Calculated properties

* SnSi4C (Imm2): DFT-r2SCAN electronic density of states near the Fermi level (within about 0.2 eV) 0.114 states/eV per atom
* LiSc2NbO6 (R3), biaxial ε∥ = +1.5%, (0001) plane: vdW-DF2 theoretical minimum direct band gap 3.909 eV
* SrSnO3 (Cmcm), -1.6% uniaxial strain along [100]: PBEsol+D3 mean atomic volume 13.1 Å³/atom [observed: unstrained SrSnO3 (Pnma): volume 13.13 Å³/atom (diffraction)]
* V3Ru (Immm): DFT-r2SCAN electron-phonon coupling constant λ 0.323, mean free path le of conduction electrons at 300 K 10.32 nm
* Na2AcYTe3S (Pm): PET-OMat-S (machine-learned potential) mean atomic volume 33.3 Å³/atom
* BaSr3SbBr5 (Imm2): DFT-r2SCAN (remark: doubtful: the cell and its end members may not have kept one structure) formation energy referenced to the C2/m phases of Sr4SbBr5 and Ba4SbBr5 -9.959 meV per atom
* Ga2Al4P3As3 (P3m1): r2SCAN+D4 mh* (harmonic average over directions) 0.345 m₀
* ScSbNi2O6 (R3), biaxial ε∥ = -0.5%, (11-20) plane: DFT-PBEsol (remark: not the ground state) net spin moment 0.40 μB/atom
* CdZn4SeTe4 (Imm2): DFT-PBEsol (remark: doubtful) static dielectric constant ε0 11.5
* RuAsSe (P2_1/c): DFT-HSE06 theoretical band gap Eg 1.23 eV
* ScZrN (P-6m2), +1.5% biaxial strain in (11-20), no Poisson relaxation: HSEsol theoretical band gap Eg 0.00 eV
* In4AlAs2Bi3 (Imm2): DFT (LDA) ΔEf -0.06 eV atom⁻¹